DFT results

## barium orthovanadate in No. 166
PBEsol, harmonic, on the crystal relaxed again in that results
remark: without LO-TO splitting
highest-frequency Γ mode without LO–TO splitting: 860 cm^-1

## wolframite-type magnesium tungsten oxide
DFT-LDA results
remark: without LO-TO splitting
highest-frequency Γ mode without LO–TO splitting: 919 cm^-1
measured: highest zone-centre phonon 916.8 cm⁻¹ (wolframite, single crystal, Raman scattering)

## KNb3O8 in Cmcm
HSEsol results
remark: without LO-TO splitting
highest-frequency Γ mode without LO–TO splitting: 1033 cm^-1

## rutile-type zinc difluoride
r2SCAN-L results
remark: without LO-TO splitting
highest-frequency Γ mode without LO–TO splitting: 509 cm^-1
measured: highest zone-centre phonon 522 cm⁻¹ (rutile, single crystal, B2g mode)

## 2H-tin(IV) sulfide
r2SCANh results
remark: without LO-TO splitting
highest-frequency Γ mode without LO–TO splitting: 350 cm^-1
measured: highest zone-centre phonon 339 cm⁻¹ (single crystal, room-temperature far-infrared reflectivity)

## tetragonal BiOCl in P4/nmm
RPBE results
remark: it relaxed far from the starting structure; without LO-TO splitting
highest-frequency Γ mode without LO–TO splitting: 477 cm^-1

## delafossite copper indium oxide
r2SCAN, harmonic results
remark: without LO-TO splitting
highest-frequency Γ mode without LO–TO splitting: 671 cm^-1
measured: highest zone-centre phonon 678 cm⁻¹ (3-layer polytype, powder, Raman)

## chalcopyrite ZGP in No. 122
revTPSS results
remark: without LO-TO splitting
highest-frequency Γ mode without LO–TO splitting: 388 cm^-1
measured: highest zone-centre phonon 399 cm⁻¹ (optical phonon spectroscopy)

## TlCl in Pm-3m
AM05 results
remark: without LO-TO splitting
highest-frequency Γ mode without LO–TO splitting: 28 cm^-1
measured: zone-centre TO phonon 64 cm⁻¹ (far-infrared spectroscopy)

## Ta3N5 in Cmcm
vdW-DF3-opt2 results
remark: without LO-TO splitting
highest-frequency Γ mode without LO–TO splitting: 882 cm^-1
measured: Ta3N5 (orthorhombic Ta3N5, Cmcm): highest zone-centre phonon 910 cm⁻¹ (film, 300 K, Raman spectroscopy)

## ilmenite NiTiO3 in R-3
PBE+D3 results
remark: D3 may have made this false; without LO-TO splitting
highest-frequency Γ mode without LO–TO splitting: 658 cm^-1
measured: highest zone-centre phonon 705 cm⁻¹ (powder, Raman spectroscopy)

## zircon lutetium orthovanadate
B3LYP results
remark: without LO-TO splitting
highest-frequency Γ mode without LO–TO splitting: 922 cm^-1
measured: highest zone-centre phonon 899 cm⁻¹ (Raman)